crystal, symmetry, system, method, remark, result, experiment
ferroelectric lithium niobate, -, "neutral Nb vacancy, 40-atom cell, μi = μi(pure element)", LDA, doubtful: it includes the strain energy of another functional's geometry, ΔEf 18.02 eV, -
BN (boron nitride), P-6m2, "sheet, 4-layer", PBE0@PBE, -, calculated smallest direct gap 6.550 eV, "BN (hexagonal (h-BN), P63/mmc): smallest direct gap 6.45 eV (film, doped, 300 K, photocurrent excitation spectroscopy)"
CdMnCl4, C2/m, "sheet, 1L", rev-vdW-DF2, -, calculated band gap Eg 1.89 eV, -
In3Al2P2As3, Cm, "In-site Cd (next to 1 As and 3 P), 1/9 substitution", LDA, doubtful: it includes the strain energy of another functional's geometry, substitution energy 0.77 eV, -
FeMoSi2, P21, "(001) surface, 14.0 Å film", r2SCAN, -, electronic DOS in a window of about ±0.2 eV centered on the Fermi energy 0.535 states/eV per atom; spin polarization near EF -20.12 %; highest spin magnetic moment among all atomic sites 2.113 μ_B, -
Al8C3Si2Ge, Cm, -, PBE, -, enthalpy of formation 0.13 eV atom⁻¹, -
SrGa4, I4/mmm, "(100) surface, 8.8 Å film", PBEsol, -, mean nearest-neighbour distance 2.755 Å; slab thickness between the outermost nuclei 6.975 Å; shortest interatomic contact 2.573 Å, -
RbKSe3, Cm, -, r2SCAN, -, mh* (harmonic average over directions) 1.309 m0, -
TiPtSiGe, Pmn21, -, PET-OMAD-S (machine-learned potential), -, G_VRH 53.06 GPa; E_VRH 141.8 GPa; νH 0.336; longitudinal acoustic velocity (polycrystalline average) 4.864 km/s; transverse sound velocity vt of the polycrystalline aggregate 2.418 km/s; elastic-constant Debye temperature TD 322.5 K, -
PdSeS, P21/c, "(010) surface plane, 5.8 Å thick film", PBEsol, -, E_vac − E_CBM 4.68 eV, -
Hf2Sn2TeS3Se4, -, sheet, PET-OMat-S (machine-learned potential), -, enthalpy of formation -0.82 eV atom⁻¹, -
zinc-blende AlAs, F-43m, -, PBE, -, G_VRH 40.69 GPa; E_VRH 101.5 GPa; elastic modulus C11 104.5 GPa; elastic modulus C12 47.94 GPa; elastic modulus C44 51.91 GPa; νH 0.247, "shear modulus 44 GPa, Young's modulus 116 GPa, C11 119.3 GPa (zinc blende, 300 K), C12 57.2 GPa (zinc blende, 300 K), C44 57.2 GPa (zinc blende, 300 K), Poisson's ratio 0.3 (zincblende)"